First-principles data

formula & space group & case & method & remark & result & measured \\
\hline
rhombohedral Co3Cu(11-20) & R-3m, no. 166 & film thickness 3.7 Å & HSE06 & doubtful: the cells may be in different spin or electronic states, so their differences needn't come from the stated change & electronic density of states near the Fermi level (within about 0.2 eV) 0.210 states/eV per atom; spin polarization P close to the Fermi level -1.96 %; largest local magnetic moment (spin contribution) 2.255 μB & - \\
Ta19VMo12 & I4mm & - & TPSS & - & electronic density of states near the Fermi level (within about 0.4 eV) 0.902 states/eV per atom & - \\
trigonal FrAgSnCl6 & P312, no. 149 & - & PET-MAD-S 1.6+D3(BJ) (machine-learned potential) & - & C11 24.83 GPa; C12 21.55 GPa; C13 15.88 GPa; C33 23.83 GPa; C44 6.30 GPa; maximum zone-centre phonon frequency ω_max of the modelled cell 291.9 1/cm & - \\
tetragonal KCo2Se2 & I4/mmm, no. 139 & - & PBEsol+DMFT & - & largest long-lived d-shell local moment in the paramagnetic state 0.641 μB; max. d-shell μ_inst 1.577 μB; mass enhancement m*/m 1.884 & - \\
chalcopyrite AgInS2 & I-42d & Pb substituting for In, 1 in 8 & PET-OMAD-S+D3(BJ) (machine-learned potential) & - & ΔE_sub 1.35 eV & - \\
monoclinic Sc6PtSe5 & C2/m, no. 12 & - & r2SCAN+SOC & - & electronic density of states near the Fermi level (within about 0.4 eV) 0.432 states/eV per atom & - \\
orthorhombic KCN(001) & Pmmn, no. 59 & film thickness 21.1 Å & N12-SX & doubtful: it includes the strain energy of another functional's geometry & surface energy per unit area 0.30 J m-2 & - \\
IrCo2 & C2/m & (100) surface, 8.9 Å film & LDA & - & net spin moment 1.23 μB/atom & - \\
Ti5Ge3 & Fmmm & neutral Ti vacancy (11-fold site), 32-atom cell & r2SCAN+D3(BJ)-ATM & - & electronic density of states near the Fermi level (within about 0.4 eV) 0.974 states/eV per atom & - \\
rhombohedral MgIrZn2O6 & R3, no. 146 & neutral Li_i, 40 atoms per supercell & r2SCAN & - & electronic density of states near the Fermi level (within about 0.4 eV) 0.538 states/eV per atom & - \\
trigonal PdFeTe2(11-20) & P-3m1, no. 164 & film thickness 8.0 Å & r2SCAN & - & mean nearest-neighbour (NN) spacing 2.657 Å; distance between the top and bottom atomic planes of the slab 7.995 Å; shortest nearest-neighbor distance 2.639 Å & - \\
MgNiSn2 & Cmmm & (100) surface, 6.9 Å film & HSE06 & - & computed band gap 0.00 eV & - \\
AgAl6 & R-3m & Pb substituting for Ag, 1 in 4 & SOGGA & - & ΔE_sub 1.53 eV & - \\
orthorhombic Hf2Ta4SiGe3 & Amm2, no. 38 & - & PET-MAD-S 1.6 (machine-learned potential) & - & formation enthalpy -0.52 eV atom⁻¹ & - \\
orthorhombic Pb4Se3Te & Imm2, no. 44 & - & HSE06 & - & computed minimum direct energy gap 0.435 eV & - \\
monoclinic H4CoO2Br2 & C2/m, no. 12 & neutral V_H, supercell size: 27 atoms, reference: pure elements & r2SCAN & doubtful: it includes the strain energy of another functional's geometry & formation enthalpy 2.00 eV & - \\
Nb5WC3 & P3m1 & V substituting for W, 1 in 4 & r2SCAN & - & ΔE_sub -0.60 eV & - \\
TiMoS2Se2 & P3m1 & Cl substituting for S (next to 3 Ti), 1 in 8 & rVV10 & - & ΔE_sub -0.65 eV & - \\
hexagonal NiWP2(10-10) & P63/mmc, no. 194 & film thickness 11.5 Å & r2SCAN+rVV10 & - & surface energy per unit area 2.16 J m-2 & - \\
monoclinic FePt2Ni6 & C2/m, no. 12 & - & r2SCAN & - & formation enthalpy -0.09 eV atom⁻¹ & - \\
ScRuSi & P-62m & - & PBEsol & - & lattice constant a 6.855 Å; c lattice constant 3.332 Å; density ρ 6.398 g/cm³; mean nearest-neighbour (NN) spacing 2.538 Å; average distance from Ru to its 4 nearest neighbors 2.504 Å & a = 6.851, c = 3.423 Å \\
tetragonal In4AlSb5(100) & I-4m2, no. 119 & film thickness 6.9 Å & PET-OMat-S (machine-learned potential) & - & surface energy per unit area 0.39 J m-2 & - \\
beta-Co2P2O7(110) & - & film thickness 10.0 Å & HSE12 & doubtful: it includes the strain energy of another functional's geometry & surface energy per unit area 0.38 J m-2 & - \\
tetragonal Cd2GeSe4 & I-4, no. 82 & - & HSE06 & - & computed largest spacing between adjacent energy levels near the Fermi level 1.910 eV; computed energy separation between the highest filled and lowest empty states 1.910 eV & - \\